Simulation summary

formula & symmetry & case & method & result & experimental value \\
\hline
HgZnSSe & P3m1 & - & r2SCAN+D3(BJ) & ΔH$_{f}$ -0.57 eV/atom & - \\
ScSi2NbO8 & I-4m2 & - & DFT-LDA & m$_{h}$* (harmonic average over directions) 2.384 m_0 & - \\
Ge$_{3}$Si$_{5}$C$_{4}$ & No. 6 & +1.6% (100) biaxial strain & DFT (PBE) & near-Fermi-level density of states (DOS, window half-width ≈ 0.4 eV) 0.176 states/eV per atom; mean in-plane normal stress in the tension-positive convention 2.668 GPa & - \\
In$_{4}$NPAs$_{2}$ & No. 1 & ordered, space group P1, 50% unlike pairs & r2SCAN meta-GGA & ΔH$_{f}$ -0.19 eV/atom & - \\
intermetallic AuPdNi$_{2}$ & No. 119 & - & EAM (force field) & lowest zone-centre optic mode frequency (negative when imaginary) 125.9 1/cm & - \\
GaAlNAs & No. 25 & - & DFT (PBEsol) & ΔH$_{f}$ -0.36 eV/atom & - \\
AlB$_{5}$N$_{6}$ & No. 146 & - & DFT (PBEsol) & conduction-band effective mass 0.45 m_0 & - \\
marcasite-type OsP2 & Pnnm & - & PET-MAD-S 1.6 (machine-learned potential) & atomic volume 14.7 Å³ per atom & volume 14.64 Å³/atom (diffraction) \\
V6PtPd & P4/mmm & - & PW91 & near-Fermi-level density of states (DOS, window half-width ≈ 0.2 eV) 1.286 states/eV per atom & - \\
intermetallic CoCu$_{2}$ & No. 139 & -1% (110) biaxial strain & DFT (PBEsol) & lattice strain perpendicular to the (110) planes 1.437 % & - \\
Zn3S2Se & I-4m2 & -0.5% biaxial strain in the (001) plane & DFT (PBEsol) & lowest zone-centre optic mode frequency (negative when imaginary) 70.46 1/cm & - \\
CuBiSbCl & P3m1 & at 2 GPa & PBE+D3(BJ) & volume change -5.929 % & - \\